cubic sodium selenoantimonate, ε_biax = +0.5% in the (001) plane | PET-OMat-S (machine-learned potential) | strain energy 0.139 meV per atom | half-trace of the in-plane stress tensor (compression negative) 0.152 GPa
half-Heusler TiNiGe (space group F-43m, No. 216) | SCAN | V/N 14.6 Å³/atom
bcc rubidium, under 6 GPa pressure | PET-OMAD-S (machine-learned potential) | V/N 42.8 Å³/atom [experimental value: Rb (Im-3m) at ambient pressure: volume 88.23 Å³/atom (77 K, diffraction)]
NbWC (space group P4/nmm, No. 129) | PET-MAD-S 1.6 (machine-learned potential) (remark: without LO-TO splitting) | highest Γ-point phonon frequency 694 cm^-1
gallium arsenide, under 4 GPa pressure | HSE06@PBE | computed lowest direct band-gap energy E_dir 1.713 eV [experimental value: GaAs (sphalerite, F-43m) at ambient pressure: band gap 1.43 eV (at Γ)]
beryllium sulfate (space group I-4, No. 82) | GGA-PBEsol | V/N 11.9 Å³/atom [experimental value: volume 11.59 Å³/atom (diffraction)]
potassium azide (space group R-3m, No. 166) | SevenNet-l3i5+D3(BJ) (machine-learned potential) (remark: without LO-TO splitting) | highest Γ-point phonon frequency 2183 cm^-1 [experimental value: KN3 (I4/mcm): highest zone-centre phonon 2030 cm⁻¹ (powder, IR spectroscopy)]
half-Heusler LiAlGe | GGA-PBEsol | mean density of states in a window of roughly ±0.2 eV centred on EF 0.031 states/eV per atom | isotropic shear modulus μ (Hill approximation) 52.30 GPa | E_VRH 121.6 GPa | C11 121.2 GPa | C12 29.57 GPa | C44 57.16 GPa
SiO2 (space group I41/amd) | BKS (force field) | V/N 8.2 Å³/atom [experimental value: SiO2 (P3221): volume 12.56 Å³/atom (diffraction)]
BaCd₂P₂ (space group P-3m1, No. 164) | HSE06@PBE | computed lowest direct band-gap energy E_dir 1.562 eV [experimental value: band gap 1.46 eV (powder, photoluminescence)]
Li8TeS3 (space group Pm-3m) | PET-OMAD-S (machine-learned potential) | isotropic aggregate VS 3.353 km s⁻¹ | θD^el 430.9 K
RuCuAl₂ (space group P4/mmm, No. 123) | GGA-PBEsol | directionally averaged resistivity–mean free path product 12.03 10⁻¹⁶ Ω m² | ρλ figure of merit for basal-plane transport 11.98 10⁻¹⁶ Ω m² | product of resistivity and electron mean free path along the c direction 12.13 10⁻¹⁶ Ω m² | Poisson's ratio from the Hill-averaged bulk and shear moduli 0.274 | polycrystalline P-wave velocity 6.493 km s⁻¹ | isotropic aggregate VS 3.622 km s⁻¹